First-principles data

TaSi5C6 in P3m1, P substituting for C (site 1 of 6), 16.7% P by MS2 (remark: doubtful: the average over energy may be far from the value at the Fermi level itself, and can even change the other way) → density of states within about 0.4 eV of the Fermi level 0.156 states/eV per atom
NbWSe4 in P-6m2, #187, neutral Va_Nb center, vs. pure elements, 54 atoms/cell by DFT-r2SCAN (remark: doubtful: it includes the strain energy of another functional's geometry) → formation energy 4.74 eV
NbW (010) surface in Cmmm, #65, 9.0 Å slab by r2SCAN+SOC → density of states within about 0.2 eV of the Fermi level 0.806 states/eV per atom
LiSrN in P42/mmc, #131 by DFT-PBE → calculated band gap 0.26 eV
Cu3NF3 in Pm-3m, #221, Si_N center, 1 in every 4 substituted by DFT-PBEsol → lattice constant a 4.230 Å, mean distance from the doped site to its 6 nearest neighbours 2.301 Å, change in volume per atom 6.088 %
Ga2TeSe in P63mc, #186, two-dimensional crystal, 2-layer stack by PET-OMat-S+D3(BJ) (machine-learned potential) → cleavage energy 0.31 J/m²
Hf2ZrCN2 in I4mm, #107 by DFT-r2SCAN → calculated band gap 0.00 eV
vysotskite (palladium sulfide) in P42/m, #84 by DFT (LDA) → calculated gap between filled and empty levels 0.000 eV
Ca2PI in R-3m, #166 by DFT (LDA) (remark: doubtful: it includes the strain energy of another functional's geometry) → formation energy -1.60 eV per atom
Ga2AlAs3 in Cm, under -1% of biaxial strain in the (001) plane by HSEsol → calculated widest gap near the Fermi level 1.871 eV, calculated gap between filled and empty levels 1.871 eV
zinc-blende CdS in F-43m, (110) surface, 10.3 Å film by DFT-PBEsol → electron affinity 4.40 eV; vs observed: CdS (P63mc): electron affinity = 4.5 eV
TiVS2Se2, sheet by DFT-PBEsol → density of states within about 0.4 eV of the Fermi level 0.517 states/eV per atom, spin polarisation near the Fermi level 18.60 %, largest spin moment on one atom 0.436 μB
willemite-II silicon nitride, neutral Va_N center, calculated in a cell of 28 atoms by DFT-PBE → calculated widest gap near the Fermi level 1.837 eV, calculated gap between filled and empty levels 0.000 eV; vs observed: undoped Si3N4 (amorphous): band gap = 5.0 eV (stoichiometric)
Mg4Cd2SSe2Te3 in Cm, #8 by PET-OMAD-S (machine-learned potential) → volume 29.4 Å³ per atom
MgHgSi2S6 in R3 by HSE06@PBE → calculated band gap 2.33 eV
Bi2Te2Se in R-3m, #166, two-dimensional crystal, 1L by MACE-MPA-0 (machine-learned potential) (remark: doubtful: it includes the strain energy of another functional's geometry) → formation energy -0.32 eV per atom
α-quartz SiO2 in P3221, Ga substituting for Si, 1 in 9 by DFT-PBE → substitution energy 5.61 eV
Hf4Ti3N7 in R-3m, #166 by r2SCAN+D3(BJ)-ATM → density of states within about 0.4 eV of the Fermi level 0.343 states/eV per atom
rhombohedral bismuth triiodide, two-dimensional crystal, 1L by DFT (LDA) → ionization energy 6.60 eV; vs observed: BiI3 (R-3): ionisation energy = 6 eV (film, ultraviolet photoelectron spectroscopy)
ZrSe3 in P21/m, sheet, 2 layers by PBE+D3(BJ) → mean distance to the nearest neighbour 2.566 Å, height between the outermost atoms 15.49 Å, mean spacing of the layers 9.263 Å
Ga4AlP2As3 (100) surface in I-4m2, #119, 5.9 Å slab by DFT-PBE → ionization energy 5.16 eV
WMoSi4 (100) surface in C2/m, #12, 11.7 Å slab by AM05 → work function 4.36 eV
HfSnSe3Te in P3m1, Cl substituting for Se (site 1 of 3), 16.7% Cl by DFT-r2SCAN → density of states within about 0.4 eV of the Fermi level 0.237 states/eV per atom
alpha-titanium trichloride in R-3, #148 by HSEsol → largest spin moment on one atom 0.910 μB
zirconium tetrachloride in P2/c, #13 by PET-MAD-S 1.6+D3(BJ) (machine-learned potential) → volume 27.4 Å³ per atom; vs observed: volume = 27.82 Å³/atom (diffraction)
Mg2GeSiO6 in R3, #146, Ga_Si center, 1 in every 4 substituted by DFT-r2SCAN (remark: doubtful: the cells may be in different spin or electronic states, so their differences needn't come from the stated change) → net spin moment of the cell 0.000 μB, largest spin moment on one atom 0.000 μB
Ti in Fm-3m, (001) surface, 8.2 Å film by DFT-PBEsol (remark: doubtful: it includes the strain energy of another functional's geometry) → surface energy 1.83 J/m²; vs observed: Ti (P63/mmc): mean surface energy = 1.7 J/m²
LaScTa2O8 in I-4, #82 by DFT-r2SCAN → formation energy -3.44 eV per atom
LiMnAs in P4/nmm, #129 by DFT-PBEsol (remark: not the ground state) → lattice constant a 3.825 Å, lattice constant c 6.136 Å
L10 PdAu (110) surface in P4/mmm, #123, 6.0 Å slab by EAM (force field) → surface energy 1.31 J/m²
fcc copper (311) surface, 4.3 Å slab by DFT-PBEsol → surface energy 1.94 J/m²; vs observed: Cu (Fm-3m): mean surface energy = 1.73 J/m² (at high temperature, in vacuum or inert gas, zero creep)
In2Si2O7 in C2/m by DFT-PBE → shortest distance between two atoms 1.625 Å